BaLa$_9$Al$_2$N$_8$ in No. 99 / r2SCAN / formation enthalpy -1.29 eV per atom
ZrSe2 in P63/mmc / HSE06 / computed VBM–CBM gap 0.62 eV [observed: ZrSe2 (P-3m1): band gap 1.12 eV (single crystal, optical absorption)]
Ba2(PO4)Br in Pbcm, (010) surface / r2SCAN+rVV10 / semilocal ionization energy 6.35 eV / CBM depth below vacuum (semi-local functional) 1.35 eV
ζ-V2O5 in C2/m / r2SCAN / net spin moment 0.00 μ_B/atom
KGdCu$_8$Mg$_2$Si$_4$Te$_4$Se$_{12}$ in No. 6 / HSE06 / computed VBM–CBM gap 1.58 eV
BaTh(BO3)2 in No. 148 / PBEsol / formation enthalpy -3.06 eV per atom
LiNb8O10 in Pmmm / r2SCAN (remark: the magnetic order is undecided) / net spin moment 0.00 μ_B/atom
CrB2 in I41/amd / r2SCAN / largest atom-resolved magnetic moment 1.95 μ_B / magnetization 0.98 T / abs((N_↑ − N_↓)/(N_↑ + N_↓)) at E$_F$ 76 % / E(lowest non-FM order) − E(FM) 5 meV per magnetic atom [observed: CrB2 (P6/mmm): ordered moment 0.5 μB (for Cr, in a cycloidal order, by neutron scattering, on a very thin sample)]
3R-gallium selenide / vdW-DF-cx / formation enthalpy -0.55 eV per atom [observed: GaSe (phase not stated): formation enthalpy -35 kcal/mol, or -0.759 eV/atom (298 K, combustion calorimetry)]
CaMnF$_4$ in No. 123 / r2SCAN+U / mean atomic volume 12.5 Å^3/atom
(001)-oriented Si$_3$P$_4$ surface in No. 121 / r2SCAN / VBM depth below vacuum 5.47 eV
YMgNiBi2 in R3m / HSE06+D3 / net spin moment 0.00 μ_B/atom
Zr$_2$NbGe$_2$ in No. 65 / r2SCAN / net spin moment 0.00 μ_B/atom
barium yttrium tantalate (Ba$_2$YTaO$_6$) in No. 87 / HSE06 / computed minimum vertical gap between the valence and conduction bands 5.08 eV / computed band gap including spin-orbit coupling 5.02 eV [observed: Ba2YTaO6 (Fm-3m): band gap 4.6 eV (powder, diffuse reflectance)]
MgCdS2 in R32 / HSE06 / computed minimum vertical gap between the valence and conduction bands 3.09 eV / computed band gap including spin-orbit coupling 3.08 eV
(10-14)-oriented Sr$_2$CuO$_2$Cl surface in No. 166 / r2SCAN / surface formation energy 0.56 J m-2
In$_3$Se$_4$S in No. 156 / r2SCAN+rVV10 (remark: the magnetic order is undecided) / largest atom-resolved magnetic moment 0.35 μ_B / magnetization 0.06 T / abs((N_↑ − N_↓)/(N_↑ + N_↓)) at E$_F$ 98 % / E(lowest non-FM order) − E(FM) 0.0 meV per magnetic atom
FeW$_7$Se$_{15}$S in No. 8 / r2SCAN+rVV10 / formation enthalpy -0.53 eV per atom
GeNb$_2$Te$_4$ in No. 12 / r2SCAN+rVV10 / bulk modulus 63 GPa
TiZnGe in I4/mmm / r2SCAN / net spin moment 0.00 μ_B/atom
(011)-oriented Mn$_3$NiSb$_3$ surface in No. 62 / r2SCAN / surface formation energy 0.63 J m-2
(311)-oriented ZrTiSn$_4$ surface in No. 22 / RPBE / hydrogen adsorption energy calculated with the RPBE functional -0.25 eV
(001)-oriented NaLi$_5$Ni$_6$Sn$_6$ surface in No. 11, spin-restricted / r2SCAN / work function φ 3.53 eV
MgV2Si4O10F2 in C2/m / r2SCAN / formation enthalpy -2.98 eV per atom
Mg3WN4 in I-43m / HSE06 / formation enthalpy -0.83 eV per atom
Cs$_2$La$_2$GeS$_2$ in No. 166 / optB86b-vdW / formation enthalpy -1.32 eV per atom
Sc4TlPbB6 in P3m1 / r2SCAN / formation enthalpy -0.68 eV per atom
LiGaSe2 in P212121 / r2SCAN+rVV10 / mean atomic volume 23.6 Å^3/atom [observed: LiGaSe2 (Pna21): volume 22.98 Å³/atom (diffraction)]
titanium dioxide (TiO$_2$) in No. 61 / r2SCAN / volumetric mass density 4.60 g/cm3 / cohesive energy (E$_{coh}$) 6.73 eV per atom [observed: TiO2 (phase not stated): density 4.3 g/cm³, cohesive energy 6.45 eV per atom (heats of formation)]
La$_2$TeS$_2$ in No. 62 / HSE06+D3 / net spin moment 0.00 μ_B/atom
(20-21)-oriented ZrPtGa surface in No. 189 / r2SCAN / surface formation energy 1.84 J m-2
IrPt$_5$Ge$_3$ in No. 119 / r2SCAN / computed VBM–CBM gap 0.00 eV